Simulation summary

C12O12Ru4S4 (I-43m) by optB88-vdW (remark: doubtful) -> electron effective mass 3.85 m_e
Y₂ScAlO₆ (R-3), -0.8% [0001] uniaxial strain by DFT (PBEsol) -> lattice constant a 5.472 Å, lattice constant c 12.94 Å, density 5.134 g/cm³, mean distance to the nearest neighbour 1.981 Å, shortest distance from Sc to its first shell of neighbours 2.071 Å, longest distance from Sc to its first shell of neighbours 2.071 Å
Ba₃As₂O₈ (R-3m), at the lattice parameters of Ba₃Nb₂O₈ by TASK -> calculated smallest direct gap 6.203 eV
LuCuO₂ (R-3m), -0.8% [1-100] uniaxial strain by DFT (PBEsol) -> energy relative to the unstrained cell 0.562 meV/atom, uniaxial stress, positive in tension -1.238 GPa
TaRhNi2 (P4/mmm) by r2SCAN meta-GGA -> lattice constant a 3.694 Å, lattice constant c 3.771 Å, density 12.95 g/cm³, mean distance to the nearest neighbour 2.612 Å
Cd4N2Se (Cmcm) by PET-OMat-S (machine-learned potential) -> volume 17.8 Å³/atom
SnIr₃O₈ (Immm) by MACE-MPA-0 (machine-learned potential) -> volume 11.5 Å³/atom
ordered AlAs₀.₇₅Sb₀.₂₅ (R3m) by MS-B86bl (remark: doubtful: it includes the strain energy of another functional's geometry) -> formation energy -0.42 eV/atom
NaGaGeO₄ (I-4) by r2SCAN meta-GGA -> electron effective mass 0.41 m_e
Pb₅CdSeTe₅ (P3m1), biaxial ε_∥ = -2.4%, (0001) plane by HSE06 hybrid DFT -> volume 31.7 Å³/atom
Mg₅BeS₃Se₃ (P3m1) by PBE0 -> calculated band gap 4.53 eV
ordered Ta₀.₅Nb₀.₅Mo₆ (R-3), biaxial ε_∥ = -0.75%, (0001) plane by SevenNet-l3i5 (machine-learned potential) -> volume 16.1 Å³/atom
Hg₇Se₆Te (R3m), pressurized to 0.5 GPa by DFT (PBEsol) -> calculated band gap 0.00 eV
HgPb₃Se₂Te₂ (Cmmm), biaxial ε_∥ = +1.2%, (010) plane by r2SCAN meta-GGA -> longest distance from Te to its first shell of neighbours 3.252 Å, strain normal to the (010) plane -0.495 %
Ba₆Bi₃N₂ (I4/mmm), +2% [110] uniaxial strain by HISS (remark: doubtful: it relaxed to a cell whose proportions differ from the given one's by over 8%) -> calculated band gap 0.00 eV
Nb₄Co₃ (P6/mmm) by HSE06 hybrid DFT -> bulk modulus 229 GPa
Ta₃V₄ (I4/mmm) by r2SCAN meta-GGA -> lattice constant a 3.125 Å, lattice constant c 22.02 Å, density 11.53 g/cm³, mean distance to the nearest neighbour 2.683 Å
Eu2O2Se (P-3m1) by PBEsol+SOC -> density of states within about 0.2 eV of the Fermi level 1.803 states/eV per atom, largest spin moment on one atom 6.061 μB, largest orbital moment on one atom, in size 0.949 μB
Ru₄Zn₃Sn (I4/mmm) by DFT-LDA -> formation energy 0.08 eV/atom
MoCoSi (F-43m) by r2SCAN meta-GGA -> magnetic moment 0.30 μB/atom
CdHg2Zn2S5 (R3m), at 8 GPa by r2SCAN meta-GGA -> electron effective mass 0.13 m_e
Ag₄AlGa₃Te₈ (C2) by OFR2 (remark: doubtful: it includes the strain energy of another functional's geometry) -> formation energy -0.30 eV/atom
Ag₄B₄TeSSe₆ (P1) by BEEF-vdW -> calculated smallest direct gap 1.489 eV
Cu₂CdSiTe₃S (Pc) by PET-MAD-S 1.6+D3(BJ) (machine-learned potential) -> formation energy -0.30 eV/atom
potassium tetratitanate (K₂Ti₄O₉) (C2/m) by DD-RSH-CAM -> calculated smallest direct gap 6.719 eV [observed: band gap = 3.54 eV (optical absorption edge)]
PdAuCu₃ (C2/c), shear strain of +4.5% between the [010] and [100] directions by r2SCAN meta-GGA -> calculated band gap 0.00 eV
ordered Zr₀.₅Ti₀.₅Te₂ (P2/m), +2% [001] uniaxial strain by rev-vdW-DF2 -> density of states within about 0.2 eV of the Fermi level 0.373 states/eV per atom, energy relative to the unstrained cell 2.423 meV/atom, uniaxial stress, positive in tension 1.415 GPa
cadmium germanium diphosphide chalcopyrite by HSE06 hybrid DFT -> calculated band gap 1.72 eV [observed: band gap = 1.72 eV (chalcopyrite, 298 K, direct)]
zinc metasilicate ilmenite, +1.2% [0001] uniaxial strain by DFT (PBEsol) (remark: doubtful) -> hole mass (harmonic mean over directions) 2.565 m_e
ordered Mg₀.₅Cd₀.₅Se (R3m) by PET-OMat-S+D3(BJ) (machine-learned potential) -> elastic constant C44 13.02 GPa, Poisson's ratio (Hill average) 0.366, longitudinal speed of sound in a polycrystal 3.926 km/s, transverse speed of sound in a polycrystal 1.806 km/s, elastic Debye temperature 201.2 K
NbCo₄Al₃ (I4/mmm), +2% (001) biaxial strain, out-of-plane dimension fixed by DFT (PBEsol) -> magnetic moment 0.26 μB/atom
Ni₃Pb (Pm-3m) by r2SCAN meta-GGA -> density of states within about 0.2 eV of the Fermi level 0.679 states/eV per atom, mean Fermi velocity 1.375 10⁵ m/s